InB$_2$Al$_2$P$_5$ (C222$_1$, No. 20) | HSE | calculated minimum direct energy gap 1.275 eV
MoWTaN$_3$ (R3, No. 146), under uniaxial strain of +1.5% in the [0001] direction | r²SCAN | average strain perpendicular to the loading direction -0.380 %
Al$_7$Cu$_2$Ni$_5$ (Cmmm, No. 65) | GGA-PBEsol | ΔH$_f$ -0.54 eV/atom
Sn$_2$H$_7$N$_3$O$_2$ (P$\bar{1}$, No. 2) | SevenNet-l3i5+D3(BJ) (machine-learned potential) | atomic volume 11.1 A^3/atom
ZrHf$_3$S$_5$Te$_3$ (P3m1, No. 156) | optB88-vdW | near-Fermi-level density of states (DOS, window half-width ≈ 0.4 eV) 0.279 states/eV per atom
ZnAl4As4S (R3m), -2.4% biaxial strain in the (0001) plane | HSE | strain perpendicular to the (0001) plane 1.279 %
Cd2Hg2Zn4SeS7 (Pm), +4.5% shear strain between [010] and [001] | LDA | calculated minimum direct energy gap 0.658 eV
Ru$_3$Ti (Pm$\bar{3}$m, No. 221) | HSE | bulk modulus B 283 GPa
Cu$_2$Ti$_2$Co (P$\bar{3}$m1, No. 164) | EAM (force field) | elastic stiffness c44 36.49 GPa | isotropic Poisson ratio (VRH) 0.359 | speed of sound (longitudinal, polycrystalline) 4.885 km/s | isotropic aggregate V$_S$ 2.290 km/s | Debye temperature from elastic constants 315.6 K
GaInP$_2$ (P3m1, No. 156) | r²SCAN (remark: without LO-TO splitting) | maximum zone-center phonon frequency (no LO-TO splitting) 359 cm⁻¹ [observed: GaInP2 (alloy, F-43m): highest zone-centre phonon 372 cm⁻¹ (infrared transmission)]
Al$_4$CoRu$_5$ (P4/mmm, No. 123) | BEEF-vdW | near-Fermi-level density of states (DOS, window half-width ≈ 0.2 eV) 0.983 states/eV per atom | spin polarisation in the vicinity of the Fermi level 0.98 % | largest local magnetic moment (spin contribution) 1.839 μB
wurtzite CdTe, biaxially strained by +1.6% in the (10$\bar{1}$0) plane, cell otherwise fixed | r²SCAN | calculated electronic band gap 1.05 eV [observed: CdTe (P63mc): band gap 1.47 eV (film, UV-Vis absorption)]
Sr2AlNbO6 (Fm-3m), +2.25% biaxial strain in the (111) plane | r²SCAN+rVV10 (remark: doubtful: the result may have an error that comes from the set-up or the analysis) | hole effective mass (harmonic mean over directions) 1.244 m_e
C$_4$H$_5$IN$_2$O (P$\bar{1}$, No. 2), external pressure of 2 GPa | PBE0-1/3 | calculated minimum direct energy gap 6.122 eV
GaIn$_3$P$_3$Sb (Cm, No. 8) | r²SCAN | reflectance R at λ = 589 nm 36.97 % | refractive index at 589 nm 3.970 | 589 nm extinction coefficient 0.702 | refractive index at 193 nm 1.144 | 193 nm extinction coefficient 2.496
TiZrS$_4$ (C2/m, No. 12) | GGA-PBEsol | atomic volume 21.1 A^3/atom
Sc$_2$MgS$_4$ (R$\bar{3}$m, No. 166), shear strain of +1.8% between the [11$\bar{2}$0] and [1$\bar{1}$00] directions | HSE06+D3(BJ) | calculated minimum direct energy gap 3.225 eV | hole effective mass (harmonic mean over directions) 1.385 m_e [observed: unstrained Sc2MgS4 (Fd-3m): band gap 3.0 eV (powder, 300 K, optical)]
ZrHf$_2$PbO$_7$ (P2$_1$/m, No. 11) | MACE-MPA-0 (machine-learned potential) | ΔH$_f$ -3.21 eV/atom
CdGa3 (Cmmm), -2% uniaxial strain along [010] | SevenNet-0 (machine-learned potential) | strain-induced change in total energy 0.030 meV per atom | uniaxial stress σ (positive in tension) -0.020 GPa
HfTi3N2 (P4mm) | PET-OMat-S (machine-learned potential) | atomic volume 13.2 A^3/atom
Ir$_2$UGe$_2$ (I4/mmm, No. 139) | v2-sregTM (remark: not the ground state) | near-Fermi-level density of states (DOS, window half-width ≈ 0.2 eV) 1.002 states/eV per atom | spin polarisation in the vicinity of the Fermi level 53.29 % | largest local magnetic moment (spin contribution) 2.239 μB
RbNaMnH6 (F-43m), on the lattice of KNaMnH6 | TASK | largest local magnetic moment (spin contribution) 3.374 μB
ScLu5N6 (C2/m) | SevenNet-l3i5 (machine-learned potential) | atomic volume 13.1 A^3/atom
GaSn$_2$Ti$_3$Zr$_3$ (P$\bar{6}$2m, No. 189) | PET-OMat-S (machine-learned potential) | lowest q = 0 optical phonon frequency ν$_{opt}$ (minus sign if imaginary) 104.4 cm⁻¹